Q: What does RPBE give for ordered Cs0.75Rb0.25Cl (space group Cmmm, orthorhombic) (+2% (001) biaxial strain, out-of-plane dimension fixed)?
A: The theoretical band gap Eg is 5.0 eV.

Q: What does RPBE give for ordered In0.2Ga0.4Al0.4Sb (space group Cm, monoclinic)?
A: The theoretical band gap Eg is 0.4 eV.

Q: What does GGA-PBE give for orthorhombic ZnGeN2 (space group Pna21) (-2.4% biaxial strain in the (001) plane)?
A: The theoretical band gap Eg is 1.7 eV.
When unstrained ZnGeN2 (Pna21) is measured, the band gap is 3.2 eV (powder, diffuse reflectance at room temperature).

Q: What does GW (G0W0 from PBE) give for Ag2Li7N3 (space group R-3m, rhombohedral)?
A: The theoretical band gap Eg is 0.9 eV.